First-principles data

Within r2SCAN, IrMoO$_{5}$ (Pm, #6) is found to have a calculated E$_{gap}$ of 0.00 eV.
TlInAl$_{2}$Br$_{8}$ (P$\bar{1}$, #2) was studied in B3LYP, where its calculated E$_{gap}$ equals 3.50 eV.
The (10-10) surface of CrMnTe2 (P-3m1) (3.5 Å film) was studied in PBE, where its calculated E$_{gap}$ equals 0.00 eV.
Within BLYP, Nb$_{4}$NiSi (P4/mcc, #124) is found to have a calculated E$_{gap}$ of 0.00 eV. When it is measured, the band gap is 0 eV (a metal, no gap).
The (11$\bar{2}$0) surface plane of CaGa$_{2}$P$_{2}$ (P6$_{3}$/mmc, #194) (slab thickness = 7.7 Å) was studied in HSEsol, where its calculated E$_{gap}$ equals 0.57 eV.
ZnBi (Pbca) was studied in r2SCAN+D3(BJ), where its calculated E$_{gap}$ equals 0.00 eV.
Within HSE06, YAgTe$_{2}$ (P$\bar{4}$2$_{1}$m, #113) is found to have a calculated E$_{gap}$ of 1.61 eV.
Ge$_{4}$STe$_{3}$ (Pm, #6) was studied in HSE06@PBE, where its calculated E$_{gap}$ equals 0.59 eV.
BeZn2S2Se (Imm2) was studied in PBE0@PBE, where its calculated E$_{gap}$ equals 4.43 eV.
The (010) surface plane of Ge$_{4}$Si$_{3}$C (Cm, #8) (slab thickness = 5.6 Å) was studied in PBEsol (remark: doubtful: the cells may differ in a second way, such as a distortion that only some of them made, so their differences needn't come from the stated change), where its calculated E$_{gap}$ equals 0.00 eV.
Within HSE06@PBE, a two-dimensional crystal of tetragonal LaOBiS$_{2}$ (1 layer thick) is found to have a calculated E$_{gap}$ of 1.28 eV. In experiments on bulk LaOBiS2 (tetragonal layered, CeOBiS2 type, P4/nmm), the band gap is 1.0 eV (powder, diffuse reflectance).
SrSnO$_{2}$ (P2$_{1}$/m, #11) was studied in HSE06@PBE, where its calculated E$_{gap}$ equals 2.63 eV.
CsKSiF$_{6}$ (F$\bar{4}$3m, #216) was studied in HSE06, where its calculated E$_{gap}$ equals 9.39 eV.
The (110) surface plane of chalcopyrite AgGaS$_{2}$ (I$\bar{4}$2d, #122) (slab thickness = 6.1 Å) was studied in HSE06@PBE, where its calculated E$_{gap}$ equals 2.94 eV. Measurements on bulk AgGaS2 (I-42d) find a band gap of 2.76 eV (298 K).
Within rVV10, SnGeS$_{3}$ (P2$_{1}$/c, #14) is found to have a calculated E$_{gap}$ of 1.17 eV. In experiments on it, the band gap is 2.23 eV.
A two-dimensional (2D) nanosheet of Cd2AsBr (R3m) (number of layers: 1) was studied in HSE06, where its calculated E$_{gap}$ equals 0.64 eV.
Within HSEsol, CdZnO$_{2}$ (P3m1, #156) is found to have a calculated E$_{gap}$ of 1.38 eV.
ScAlN$_{2}$ (P3m1, #156) was studied in LDA, where its calculated E$_{gap}$ equals 3.20 eV.
Within rev-vdW-DF2, a two-dimensional crystal of ZrSe$_{3}$ (P2$_{1}$/m, #11) (1 layer thick) is found to have a calculated E$_{gap}$ of 0.33 eV. In experiments on bulk ZrSe3 (ZrSe3 type, P21/m), the optical gap is 1.25 eV.
A two-dimensional crystal of WMoS$_{4}$ (Pmmn, #59) (N = 2 layers) was studied in LDA, where its calculated E$_{gap}$ equals 1.23 eV. Experiment gives WMoS4 (alloy, P63/mmc) an optical gap of 1.87 eV (1 layer, reflectance contrast at room temperature).
A film, in (010) orientation, of PbGeO$_{4}$ (~10 Å slab cut parallel to {110} of the tetragonal parent structure, with S occupying the outermost O sites) was studied in PBE, where its calculated E$_{gap}$ equals 0.00 eV.
Within PBEsol, the (100) surface plane of FeVSi$_{2}$ (P2$_{1}$, #4) (slab thickness = 13.7 Å) (remark: doubtful) is found to have a calculated E$_{gap}$ of 0.00 eV.
NaLiSe$_{2}$ (P3m1, #156) was studied in PBE, where its calculated E$_{gap}$ equals 0.31 eV.
A sheet of WMoO6 (Pmn21) (1 layer) was studied in PBE, where its calculated E$_{gap}$ equals 1.02 eV.